DFT results

1. ClO₃SeTb (Pnma): DFT (r2SCAN) (remark: 4f levels left out) calculated E_g^dir 5.09 eV
2. silica (I-42d): DFT (r2SCAN) calculated E_g^dir 6.55 eV; vs expt.: SiO2 (P42/mnm): optical gap = 8.75 eV (single crystal, 290 K, optical absorption threshold)
3. Br₆Na₃Tl (P2₁/c): r2SCAN+rVV10 calculated E_g^dir 2.03 eV, calculated band gap in the presence of spin-orbit coupling 1.94 eV
4. CaP₂Sr₂ (Cmc2₁): r2SCAN+rVV10 calculated E_g^dir 1.70 eV
5. Sr2PdF6 (Cmce): DFT (r2SCAN) calculated E_g^dir 2.04 eV
6. Cl₉Fe₂Fr₃ (P6₃/mmc): r2SCAN+U+rVV10 calculated E_g^dir 2.42 eV, calculated band gap in the presence of spin-orbit coupling 2.40 eV
7. Na₅O₆Os (C2/m): DFT (r2SCAN) calculated E_g^dir 0.26 eV, calculated band gap in the presence of spin-orbit coupling 0.20 eV
8. Eu2HoTaO6 (P21/c): DFT (r2SCAN) (remark: 4f levels left out) calculated E_g^dir 0.61 eV
9. GaInSe₄Zn (I-4): r2SCAN+rVV10 calculated E_g^dir 1.70 eV
10. CuLaMgP₂ (P3m1): DFT (r2SCAN) calculated E_g^dir 1.43 eV
11. MnCrVO4 (Imma): r2SCAN+U calculated E_g^dir 1.39 eV
12. huanghoite (BaC₂CeFO₆): r2SCAN+U calculated E_g^dir 1.95 eV